We ran r2SCAN on NbMoRu6 (space group P4/mmm) ((001) in-plane biaxial strain of +3%) and found that its average volume per atom is 15 Å3/atom.
When BaSrHf2O6 (space group P4/mmm) ((110) in-plane biaxial strain of +0.5%) is calculated with PBEsol, the calculated E_g^dir is 3.773 eV.
When Sn3GeSi2N8 (space group Pm) is calculated with PBEsol, the shortest Sn nearest-neighbour distance is 1.981 Å and the distance from tin to the furthest atom in its first coordination sphere is 2.074 Å.
We ran LAK on RuNiSi4 (space group R-3m) (at a pressure of 2.5 GPa) and found that its density of electronic states g(E) within roughly 0.2 eV on either side of the Fermi level is 0.300 states/eV per atom.
We ran MACE-MPA-0+D3(BJ) (machine-learned potential) on CdBiO2Cl (space group P2_1/m) (under uniaxial strain of -0.5% in the [001] direction) and found that its average volume per atom is 19 Å3/atom. When unstrained CdBiO2Cl (P21/m) is measured, the volume is 18.65 Å³/atom (293 K, diffraction).
We ran PBE on Sc4YAlN6 (space group C2/m) and found that its calculated VBM–CBM gap is 0.2 eV.
When W3AlMo2N6 (space group Cm) (+0.75% [001]/[010] shear strain) is calculated with PBE, the average nearest-neighbor distance is 2.098 Å, the shortest W nearest-neighbour distance is 2.105 Å and the distance from tungsten to the furthest atom in its first coordination sphere is 2.274 Å.
We ran LDA+U on H4CoO2BrCl (space group Cm) (collinear AFM, moments changing sign from one (110) plane to the next) and found that its maximum local spin moment is 2.627 μ_B.
We ran PBE on EuNi2Ge2 (space group I4/mmm) (-1% uniaxial strain along [110]) and found that its calculated VBM–CBM gap is 0.0 eV.
When Li2CS3 (space group C2/m) is calculated with HSE06@PBE, the calculated VBM–CBM gap is 1.7 eV.
When Li2Mg2CO (space group R3m) is calculated with HSEsol, the calculated VBM–CBM gap is 0.0 eV.
When LuTbCr4 (space group F-43m) is calculated with PBEsol, the crystal density is 9.788 g/cm^3, the average nearest-neighbor distance is 2.674 Å, the lattice parameter along the a axis is 7.164 Å and the average nearest-neighbor distance at the 6-coordinate Cr site is 2.533 Å.
We ran PBEsol on hexagonal cadmium selenide and found that its lattice parameter along the a axis is 4.308 Å, its cell length c is 7.030 Å, its crystal density is 5.624 g/cm^3, its average nearest-neighbor distance is 2.636 Å, its shortest Se nearest-neighbour distance is 2.636 Å and its distance from selenium to the furthest atom in its first coordination sphere is 2.641 Å. When it is measured, a = 4.3, c = 7.007 Å (wurtzite) and the density is 5.74 g/cm³ (300 K).
When ZrTi2N3 (space group P-3m1) (P3m1 ordered phase, 17% dissimilar pairs) is calculated with PBEsol, the crystal density is 6.259 g/cm^3, the average nearest-neighbor distance is 2.151 Å, the lattice parameter along the a axis is 3.060 Å and the cell length c is 14.99 Å.
When PAsO4 (space group Pnma) (-2.4% biaxial strain in the (001) plane) is calculated with rev-vdW-DF2, the m_h* (harmonic average over directions) is 2.333 m₀.
When WMoN2 (space group P-3m1) is calculated with revPBE, the density of electronic states g(E) within roughly 0.2 eV on either side of the Fermi level is 0.432 states/eV per atom and the Fermi-surface average of v_F is 7.428 10⁵ m/s.